Simulation summary

| crystal | space group | case | functional | cell volume per atom [Å³ per atom] | measured |
|---|---|---|---|---|---|
| Sn5Si7 | Cm, #8 | under 1.5 GPa pressure | r²SCAN | 26.8 | - |
| ScAu2Sn | P4/mmm, #123 | - | PET-OMat-S (machine-learned potential) | 20.2 | - |
| KLiSe | P4/nmm, #129 | - | PET-OMat-S+D3(BJ) (machine-learned potential) | 23.3 | volume 24.62 Å³/atom (diffraction) |
| wurtzite aluminum phosphide | - | - | GGA-PBEsol | 20.4 | - |
| χ-WCo3 | - | (0001) in-plane biaxial strain of -2% | r²SCAN | 11.0 | unstrained WCo3 (P63/mmc): volume 11.69 Å³/atom (diffraction) |
| AuSeH | P-1, #2 | - | r2SCAN+rVV10 | 21.0 | - |
| NaCeSe2 | R-3m, #166 | - | GGA-PBEsol | 26.6 | - |
| cobalt monophosphide (CoP) | Pnma, #62 | - | GGA-PBEsol | 11.1 | volume 11.66 Å³/atom (diffraction) |
| K2ThI2Br4 | C2/m | - | HSE06+D3(BJ) | 40.5 | - |
| Ba2Al7Sn | P-4m2, #115 | - | OFR2 | 24.1 | - |
| CaMnCr4Se8 | F-43m | +0.5% uniaxial strain along [111] | HISS | 23.1 | - |
| pyrite-type NiS2 | Pa-3 | - | DFT-LDA | 13.7 | volume 15.33 Å³/atom (diffraction) |
| Ba2YTaO6 | I4/m | - | PET-OMAD-S (machine-learned potential) | 14.9 | - |
| Ag2HgPbS2Se2 | Fmm2, #42 | - | PET-OMat-S (machine-learned potential) | 28.0 | - |
| Fe3PdB2 | Fmm2, #42 | - | r²SCAN | 9.9 | - |
| chalcopyrite CuInS2 | I-42d | - | PET-OMat-S (machine-learned potential) | 21.7 | volume 21.20 Å³/atom (diffraction) |